DFT results

Crystal  Space group  Case  measured  Functional  Remark  Result
hexagonal TaWSe4  P-6m2, No. 187  +2% [11-20] uniaxial strain, lateral dimensions fixed  -  PBE+D3(BJ)  -  density of electronic states g(E) within roughly 0.2 eV on either side of the Fermi level 0.433 states/eV per atom; elastic strain energy 4.166 meV atom⁻¹; uniaxial stress σ (positive in tension) 3.281 GPa
rhombohedral TaV2MoSe6  R3, No. 146  (0001)-plane biaxial strain: +0.75%  -  DFT (PBE)  doubtful  mean atomic volume 20.5 Å³ per atom
ZrAgZnC2  I-4m2  -1.6% biaxial strain in the (001) plane  -  PET-OMAD-S (machine-learned potential)  -  lowest zone-center optical phonon frequency (negative if imaginary) 66.88 cm-1
cubic CaSi2  P4132, No. 213  -  CaSi2 (P-3m1): volume 22.25 Å³/atom (diffraction)  DFT (PBEsol)  -  mean atomic volume 21.0 Å³ per atom
tetragonal LuPd2Si2  I4/mmm, No. 139  -  -  WC  -  density of electronic states g(E) within roughly 0.2 eV on either side of the Fermi level 0.497 states/eV per atom
H12CuSnN2O6  P-1  -3% biaxial strain in the (100) plane  -  MS2  -  electron effective mass m* 3.52 mₑ
tetragonal Ba2ZrSnO6  P4/mmm, No. 123  -  -  DFT (PBEsol)  -  VRH shear modulus G 96.78 GPa; VRH Young's modulus 241.1 GPa; elastic constant C11 302.5 GPa; elastic constant C12 82.68 GPa; elastic constant C13 85.39 GPa
CuZr  Pm-3m  +1% uniaxial strain along [110], other dimensions held  -  EAM (force field)  -  elastic strain energy 1.073 meV atom⁻¹; uniaxial stress σ (positive in tension) 2.023 GPa